Simulation summary

TaB in Cmcm, +1.5% uniaxial strain along [001], other dimensions held | rSCAN | near-Fermi-level density of states (DOS, window half-width ≈ 0.2 eV) 0.200 states/eV per atom | mean magnitude of the group velocity on the Fermi surface 6.609 10⁵ m/s
inverse perovskite Ti3InN, under uniaxial strain of +1.5% in the [001] direction | MACE-MPA-0 (machine-learned potential) (remark: without LO-TO splitting) | top zone-centre optical mode 366 1/cm
Lu3GaSiGe3O14 in C2/m | DFT-PBEsol | ⟨ε_∞⟩ 4.474 | polarization-averaged long-wavelength refractive index 2.115
YMn2Cu in R3m, on the lattice of YMn2Zn | DFT-PBEsol (remark: doubtful) | magnetic moment 0.03 Bohr magnetons per atom
Ca2InSbO6 in C2/m, monoclinic, under biaxial strain of +0.8% in the (100) plane | DFT-r2SCAN | calculated E_g 2.87 eV; vs experimental value: unstrained Ca2InSbO6 (P21/c): band gap = 4.5 eV (powder, diffuse reflectance)
MoP in P-6m2 | DFT-r2SCAN | in-plane ρλ product 12.96 10⁻¹⁶ Ω m² | ρ_0 × λ (∥ c) 9.264 10⁻¹⁶ Ω m²
Ru5Al in P-62m, hexagonal, in the unit cell of Cu5Al | DFT-r2SCAN | ρ_0 × λ (∥ c) 7.642 10⁻¹⁶ Ω m²
Hf5Pd3 in P4/mmm, tetragonal, in the unit cell of Hf5Ni3 | DFT-r2SCAN | calculated E_g 0.00 eV
Zr6RhNi in Pm-3, cubic | DFT (LDA) | formation energy per atom -0.22 eV per atom
TiCuZnAl in Pmmm, orthorhombic | DFT (LDA) | lowest ω_opt(Γ) (< 0 if imaginary) 152.2 1/cm
BeMn3Se4 in R3m, rhombohedral | DFT (LDA) (remark: not the ground state) | near-Fermi-level density of states (DOS, window half-width ≈ 0.2 eV) 0.429 states/eV per atom | degree of spin polarisation around E_F -52.27 % | maximum local spin moment 4.168 μ_B
In6TeS12 in R-3 | DFT-HSE06 (remark: doubtful: it relaxed to a cell whose proportions differ from the given one's by over 8%) | calculated lowest direct band-gap energy E_dir 0.874 eV
BaCrNiAs2 in I-4m2, at 8 GPa | optPBE-vdW | calculated E_g 0.00 eV
ZrPtS3Te in P3m1, +1% biaxial strain in the (0001) plane | r2SCAN+D3(BJ) (remark: without LO-TO splitting) | top zone-centre optical mode 320 1/cm
Na2CsNbO4 in I-42m, -3% biaxial strain in the (001) plane, other dimensions held | DFT (LDA) | strain energy 14.37 meV/atom | average of the two in-plane principal stresses (tension taken as positive) -4.945 GPa
SrAlGaPo4 in I222, orthorhombic | r2SCAN+rVV10 | atomic volume 35.2 A^3/atom
HfTi2Se6 in P-31m, trigonal | DFT-r2SCAN | near-Fermi-level density of states (DOS, window half-width ≈ 0.4 eV) 0.249 states/eV per atom
TiNbVW in F-43m, cubic, at p = 4.5 GPa | DFT-PBEsol (remark: without LO-TO splitting) | top zone-centre optical mode 251 1/cm
BaSr4N2Te2 in C2/m | DFT-HSE06 (remark: doubtful) | directional harmonic mean hole mass ⟨1/m_h*⟩⁻¹ 2.019 m0
Mg5ZnTe6 in P-31m, trigonal, under uniaxial strain of +1% in the [0001] direction | PET-MAD-S 1.6 (machine-learned potential) (remark: without LO-TO splitting) | top zone-centre optical mode 284 1/cm
Sr6SnGeO2 in Fm-3m, cubic | DFT-r2SCAN | formation energy per atom -1.64 eV per atom
rock-salt SnSe in Fm-3m, +2.4% uniaxial strain along [110], other dimensions held | DFT-PBEsol | strain energy 4.392 meV/atom | uniaxial normal stress (compression negative) 2.184 GPa
BaMgBiH in P4/nmm, tetragonal | DD-r2SCANH | calculated E_g 1.56 eV
RbMgH2F in P4/mmm, tetragonal | r2SCAN-L | electron band mass 0.43 m0